DFT results

Ga4SnSe7 in #7 was studied in B3LYP, where its calculated band gap equals 2.62 eV. When it is measured, the band gap is 2.55 eV.
tetragonal BaTiO3 (r2SCAN-optimized structure) was studied in HSE06 with spin-orbit coupling, where its calculated least direct gap equals 3.72 eV. Experimentally, it has a smallest direct gap of 3.05 eV (tetragonal, single crystal, 298 K, from k^2 extrapolation, optical absorption edge).
Within vdW-DF2, rocksalt BaSe in #225 is found to have a TO phonon at Γ of 100 cm⁻¹. Experimentally, it has a zone-centre TO phonon of 100 cm⁻¹.
Within BEEF-vdW, UAs2 in #129 (remark: in its own antiferromagnetic order) is found to have a net magnetic moment of 0.00 μB/atom.
Within revPBE, Ti2InC in P63/mmc is found to have a formation energy of -0.66 eV/atom.
hexagonal TaB2 was studied in GGA-PBEsol, where its formation energy equals -0.72 eV/atom. In the lab, it shows a formation enthalpy of -209.2 kJ/mol (hexagonal, 298 K).
scheelite-type PbWO4 was studied in r2SCAN+D3 (remark: D3 may have made this false), where its bulk modulus equals 77 GPa. In the lab, PbWO4 (I41/a) shows a bulk modulus of 66 GPa (powder, equation of state fitted to measured pressure-volume data).
columbite MnNb2O6 was studied in r2SCAN+D4, where its formation energy equals -2.81 eV/atom.
perovskite KNiF3 in Pm-3m was studied in rev-vdW-DF2, where its isotropic shear modulus equals 42.4 GPa, its isotropic Young's modulus equals 109 GPa, its isotropic Poisson's ratio equals 0.281, its elastic constant C11 equals 157 GPa, its elastic constant C12 equals 45.5 GPa and its elastic constant C13 equals 45.5 GPa. When it is measured, the shear modulus is 45.6 GPa (perovskite, 298 K, Hill average of measured single-crystal constants, ultrasonic pulse) and the Poisson's ratio is 0.273 (perovskite, 298 K, Hill average of measured single-crystal constants, ultrasonic pulse).
GGG (Gd3Ga5O12) was studied in r2SCAN+D4, where its isotropic shear modulus equals 87.5 GPa, its isotropic Young's modulus equals 225 GPa, its isotropic Poisson's ratio equals 0.288, its elastic constant C11 equals 290 GPa, its elastic constant C12 equals 121 GPa and its elastic constant C13 equals 121 GPa. Experimentally, Gd3Ga5O12 (Ia-3d) has a shear modulus of 88.41 GPa (garnet, single crystal, 293 K, Hill average of single-crystal constants, adiabatic, ultrasonic pulse), a Young's modulus of 225 GPa (garnet, single crystal, average from measured elastic constants, Brillouin scattering), a Poisson's ratio of 0.281 (garnet, 298 K, Hill average of single-crystal stiffnesses), a C11 of 287 GPa (garnet) and a C12 of 116.01 GPa (garnet, single crystal, 293 K).
Ba3Dy2P4S16 in #60 was studied in RPBE (remark: 4f levels left out), where its calculated band gap equals 2.52 eV.
Mn2Al3Si3O11(OH)3 in #11 was studied in GGA-PBEsol (remark: in its own antiferromagnetic order), where its net magnetic moment equals 0.00 μB/atom.
rocksalt CaSe was studied in PET-OMat (a learned potential that was trained on PBE), at its own relaxed structure and not DFT's, where its formation energy equals -2.02 eV/atom. In experiments on CaSe (Fm-3m), the formation enthalpy is -368.4 kJ/mol.
HgF2 in #225 was studied in HSE, where its formation energy equals -1.49 eV/atom. As measured, HgF2 (Fm-3m) has a formation enthalpy of -405 kJ/mol (298 K).
Within r2SCAN+D4, BaGa2Si2O8 in #15 is found to have a lattice constant a of 13.458 Å, a lattice constant b of 13.210 Å, a lattice constant c of 8.717 Å and a cell angle β of 100.88 degrees.
Within r2SCAN-L, K4Nb2S11 in #29 is found to have a lattice constant a of 13.219 Å, a lattice constant b of 7.456 Å and a lattice constant c of 18.021 Å. Experiment gives K4Nb2S11 (Pca21) a = 13.107, b = 7.471, c = 17.966 Å (293 K, diffraction, on the paper's own axes).